O3-type NaCrS$_{2}$ | r²SCAN | calculated energy band gap 1.8 eV
Ba$_{2}$PtAuAs$_{2}$ (P$\bar{6}$m2, hexagonal), (11$\bar{2}$0) surface, 8.8 Å film | GGA-PBE (remark: doubtful: it includes the strain energy of another functional's geometry) | surface formation energy 0.6 J/m2
LaSbO$_{4}$ (Pbcn, orthorhombic), (010) surface, 6.5 Å film | GGA-PBEsol | IP 5.5 eV
full-Heusler LiPd$_{2}$Ge | r2SCAN+rVV10 | density of electronic states g(E) within roughly 0.4 eV on either side of the Fermi level 0.442 states/eV per atom
TiSiO4 (Cmmm), (100) surface, 15.7 Å film | HSEsol | E$_{vac}$ − E$_{CBM}$ 6.3 eV
Ta2O5 (Cmmm), (010) surface, 19.5 Å film | GGA-PBEsol | E$_{vac}$ − E$_{CBM}$ 4.7 eV; vs lab value: Ta2O5 (phase not stated): electron affinity 3.3 eV
ordered ZrS$_{0.5}$Se$_{1.5}$ (Cm, monoclinic), two-dimensional (2D) nanosheet, 3 layers | r2SCAN+D3(BJ) | cleavage energy 0.4 J/m2
β-GaS (P6$_{3}$/mmc, hexagonal), two-dimensional (2D) nanosheet, 2 layers | HSE06@PBE | IP 6.4 eV; vs lab value: GaS (P63/mmc): ionisation energy 6.5 eV (ultraviolet photoemission in ultrahigh vacuum)
rutile MnF$_{2}$ (P4$_{2}$/mnm, tetragonal) | GGA-PBEsol | largest single-site spin moment (m$_{max}$) 4.416 Bohr magnetons; vs lab value: ordered moment 5 μB (rutile, for Mn)
alpha-B$_{6}$O, nitrogen at the oxygen position (N$_{\mathrm{O}}$), 25% N | DFT-LDA (remark: doubtful: the moment doesn't fit the electron count, so bands are partly filled on this k-mesh) | cell spin magnetic moment 0.888 Bohr magnetons | largest single-site spin moment (m$_{max}$) 0.363 Bohr magnetons
Au2In3Sn (R-3m) | GGA-PBEsol | formation enthalpy -0.2 eV/atom
Pb$_{3}$Sn$_{2}$S$_{4}$Se (R3m, rhombohedral), (11$\bar{2}$0) surface, 6.4 Å film | GGA-PBE | calculated minimum direct energy gap 0.641 eV
AuCuSn2 (P-6m2) | GGA-PBEsol | minimum optical phonon frequency ω$_{min}$ at the Γ point (imaginary modes negative) 49.15 cm^-1
fluorite-type CoSi2 (Fm-3m), (111) surface, 6.1 Å film | GGA-PBEsol | WF 5.2 eV; vs lab value: CoSi2 (Fm-3m): work function 4.4 eV (approximate mid-value of reported values)
WTiC$_{2}$ (P$\bar{6}$m2, hexagonal) | RPBE | calculated energy band gap 0.0 eV
FeCoNi (I4mm), (100) surface, 4.9 Å film | GGA-PBEsol | surface formation energy 2.8 J/m2